Task: estimate the DFT (PBEsol) result for a (010) slab of Sc6 Si1 Zn5 (space group Cmmm) (d$_{slab}$ = 21.0 Å).
Answer: work function 3.9 eV

Q: What does DFT (PBEsol) give for In1 Ru1 Sc1 (space group I4mm) (remark: without LO-TO splitting)?
A: The top optical phonon is 280 cm⁻¹.

Q: What does SG4 give for Ni$_\text{Pt}$ (site 2 of 3) in Pt5 Zn1 (space group P4/mmm) (1 out of 20)?
A: The density of states within about 0.4 eV of the Fermi level is 1.103 states/eV per atom.

Q: What does HSEsol give for Sn$_\text{Al}$ (site 3 of 4) in Al7 Ti3 (space group P$\bar{1}$) (1 out of 21)?
A: The density of states within about 0.4 eV of the Fermi level is 0.349 states/eV per atom.

Task: estimate the DFT (r2SCAN) result for C3 Zr4 (space group Cmmm).
Answer: computed band gap 0.0 eV

Q: What does HSE12s give for Hf1 Pd1 Si1 (space group P2$_1$/m)?
A: The density of states within about 0.4 eV of the Fermi level is 0.218 states/eV per atom.

Q: What does DFT (r2SCAN) give for a (001) slab of Eu1 Ni1 Si2 (space group Cmcm) (d$_{slab}$ = 6.0 Å) (remark: not the ground state)?
A: The net moment is 1.8 μB per atom.

Q: What does PET-MAD-S 1.6 (machine-learned potential) give for In1 Ta4 (space group C2/m)?
A: The energy of formation is 0.0 eV per atom.

Q: What does DFT (PBEsol) give for a (110) slab of Pd1 Rh2 Ru1 (space group P4/mmm) (d$_{slab}$ = 3.8 Å)?
A: The surface energy is 2.7 J/m².

Task: estimate the SG4 result for In2 Pd1 Sn4 Sr2 (space group I4/mmm).
Answer: density of states within about 0.2 eV of the Fermi level 0.539 states/eV per atom

Q: What does DFT (PBEsol) give for a (101) slab of Fe2 Pt3 V1 (space group P4/mmm) (d$_{slab}$ = 10.5 Å)?
A: The surface energy is 2.6 J/m².

Task: estimate the DFT (PBEsol) result for Ir1 O1 Ti3 (space group Cmcm).
Answer: bulk modulus 211 GPa

Task: estimate the DFT (r2SCAN) result for L12 VPd$_3$.
Answer: lattice constant a 3.880 Å

Q: What does DFT (PBEsol) give for a (110) slab of Ag1 Al3 Cu1 (space group I4mm) (d$_{slab}$ = 7.9 Å)?
A: The computed band gap is 0.0 eV.

Task: estimate the DFT (PBEsol) result for the (100) surface of V2O3 (space group C2/m) (9.9 Å film).
Answer: computed band gap 0.0 eV
In the lab, bulk V2O3 (monoclinic, antiferromagnetic insulator, C2/c) shows a band gap of 0.75 eV (single crystal, optical conductivity).

Q: What does DFT (r2SCAN) give for In6PAs3Sb2 (space group P-4m2)?
A: The lattice constant a is 4.403 Å and the lattice constant c is 18.67 Å.

Q: What does DFT (r2SCAN) give for Zr4PtAg (space group P4/mmm)?
A: The lattice constant a is 3.333 Å and the lattice constant c is 11.18 Å.

Q: What does hybrid DFT (HSE06) give for a (11$\bar{2}$0) slab of Al1 Ba1 Zn2 (space group R$\bar{3}$m) (d$_{slab}$ = 6.6 Å) (remark: doubtful: it includes the strain energy of another functional's geometry)?
A: The surface energy is 0.6 J/m².

Task: estimate the DFT-LDA result for Pd$_\text{Ir}$ (site 1 of 3) in Ag1 Cu1 Ir3 Ru5 (space group P3m1) (11.1% Pd substitution).
Answer: density of states within about 0.4 eV of the Fermi level 1.054 states/eV per atom, spin polarisation near the Fermi level 0.25 % and largest spin moment on one atom 0.224 μB

Q: What does DFT (PBEsol) give for Ru$_\text{Cd}$ in Cd1 P2 Si1 (space group I$\bar{4}$2d) (1 out of 8)?
A: The substitution energy is 1.2 eV.

Task: estimate the DFT (PBEsol) result for a (101) slab of Ge3 Ta4 V1 (space group I4/mcm) (d$_{slab}$ = 11.1 Å).
Answer: work function 4.3 eV

Q: What does DFT (r2SCAN) give for Ag$_\text{Pt}$ (next to 8 Al and 2 Cu) in Al8 Cu1 Pt2 Rh1 (space group P422) (1 out of 4)?
A: The substitution energy is 2.7 eV.

Q: What does HLE17 give for neutral V$_\text{Ti}$ (site 1 of 2) in Cr1 N5 Ti2 Zr2 (space group I4mm) (50 atoms/cell) (remark: not the ground state; doubtful)?
A: The net spin moment of the cell is 15.6 μB.

Q: What does DFT (r2SCAN) give for Au5Cu4Ga2 (space group C2/m)?
A: The density of states within about 0.4 eV of the Fermi level is 0.274 states/eV per atom.

Q: What does DFT (PBEsol) give for Nb2 Ta1 (space group Cmmm)?
A: The lowest optical phonon at the zone centre (negative if imaginary) is 98.04 cm⁻¹.

Task: estimate the DFT (r2SCAN) result for a (10$\bar{1}$1) slab of Ba1 Fe2 H6 (space group P6/mmm) (d$_{slab}$ = 6.2 Å).
Answer: surface energy 0.6 J/m²

Q: What does DFT (r2SCAN) give for neutral Zr$_\text{i}$ in As4 Hf1 Pd4 Zr2 (space group P1) (33 atoms/cell)?
A: The density of states within about 0.4 eV of the Fermi level is 0.383 states/eV per atom.

Task: estimate the DFT (PBEsol) result for As2 Pd4 Sc1 (space group P4$_2$/mnm).
Answer: density of states within about 0.4 eV of the Fermi level 0.587 states/eV per atom

Q: What does DFT (PBEsol) give for a neutral Y vacancy in RbLi2YCl6 (space group R-3) (40-atom cell, from the pure elements)?
A: The defect formation energy is 13.1 eV.

Task: estimate the hybrid DFT (HSE06) result for Cl3 Cs1 Pd1 (space group Ibam).
Answer: computed band gap 3.2 eV

Task: estimate the HISS result for a (110) slab of Ag5 Zr3 (space group P4/mmm) (d$_{slab}$ = 7.1 Å).
Answer: computed band gap 0.0 eV

Q: What does hybrid DFT (HSE06) give for B$_\text{Si}$ (site 3 of 4) in Ge1 Si1 (space group R3) (1 out of 24) (remark: doubtful: it includes the strain energy of another functional's geometry)?
A: The substitution energy is 1.0 eV.